Calculated properties

CdZn5Se2Te4 (P3m1), cell parameters taken from MgZn5Se2Te4 by r2SCAN meta-GGA -> harmonic mean of the directional hole effective masses 0.345 m_e
Cd5S4Se (R3m), +0.5% biaxial strain in the (0001) plane by Stillinger-Weber (force field) -> E(ε) − E(0) 0.552 meV/atom, ⟨σ_∥⟩ (tension positive) 0.675 GPa
Nb5Te4 (I4/m), +2% uniaxial strain along [001] by PET-OMat-S (machine-learned potential) -> average volume per atom 22.9 Å³/atom; vs measured: unstrained Nb5Te4 (I4/m): volume = 21.63 Å³/atom (diffraction)
B2 TiIr by r2SCAN+rVV10 -> computed band gap E_g 0.00 eV; vs measured: TiIr (phase not stated): band gap = 0 eV (a metal, no gap)
La2Sc4Sb2S (Cm), on the lattice of La2Sc4As2S by HSE06 hybrid DFT -> N(E) within ~0.2 eV of E_F 0.647 states/eV per atom
PtPdSi (Amm2) by LDA+SOC -> N(E) within ~0.2 eV of E_F 0.221 states/eV per atom
Li4Nb4SO7 (Cm) by DFT (PBEsol) -> average volume per atom 10.3 Å³/atom
Au2ZnSiSeTe3 (P1) by PET-MAD-S 1.6 (machine-learned potential) -> bulk modulus B_0 23 GPa